Within PET-OMAD-S (machine-learned potential), hexagonal tungstia (P6/mmm) (at p = 8 GPa) is found to have an atomic volume of 14 Å³/atom. In experiments on WO3 (P6/mmm) at ambient pressure, the volume is 14.99 Å³/atom (diffraction).
Within r2SCAN meta-GGA, beta-tungsten silicide (+2% equibiaxial strain in (11-20)) is found to have an atomic volume of 14 Å³/atom. Experimentally, unstrained WSi2 (I4/mmm) has a volume of 13.48 Å³/atom (diffraction).
Within DFT (PBEsol), 4H-metallic silver (P6_3/mmc) is found to have an atomic volume of 17 Å³/atom. As measured, it has a volume of 18.04 Å³/atom (diffraction).
Within CHGNet 0.3.0 (machine-learned potential), AgAlO2 (silver aluminium oxide) (R-3m) is found to have an atomic volume of 11 Å³/atom. Measurements on AgAlO2 (P63/mmc) find a volume of 11.09 Å³/atom (diffraction).
Within DFT (PBEsol), Hf4AlSiC2 (Pm) (at p = 20 GPa) is found to have an atomic volume of 14 Å³/atom.
Within r2SCAN meta-GGA, ordered HgSe0.25Te0.75 (P-4m2) is found to have an atomic volume of 34 Å³/atom.
Within DFT (PBEsol), wurtzite AlSb (P63mc) is found to have an atomic volume of 29 Å³/atom. Measurements on AlSb (F-43m) find a volume of 28.86 Å³/atom (diffraction).
sodium cadmium tin selenide (Na2CdSnSe4) (C2/m) was studied in PET-OMAD-S (machine-learned potential), where its atomic volume equals 24 Å³/atom.
La2SSe2 (P-6m2) (-1% equibiaxial strain in (10-10)) was studied in PET-OMat-S+D3(BJ) (machine-learned potential), where its atomic volume equals 34 Å³/atom.
ordered Zr0.5Ti0.5O2 (P-4m2) was studied in SevenNet-0 (machine-learned potential), where its atomic volume equals 11 Å³/atom.
Within PET-MAD-S 1.6 (machine-learned potential), the Cr-Tl compound Cr2Tl (I4/mmm) (-3% equibiaxial strain in (001)) is found to have an atomic volume of 15 Å³/atom.
Within PET-OMAD-S (machine-learned potential), paraelectric lithium metaniobate (at p = 16 GPa) is found to have an atomic volume of 10 Å³/atom. Experiment gives LiNbO3 (R-3c) at ambient pressure a volume of 10.29 Å³/atom (diffraction).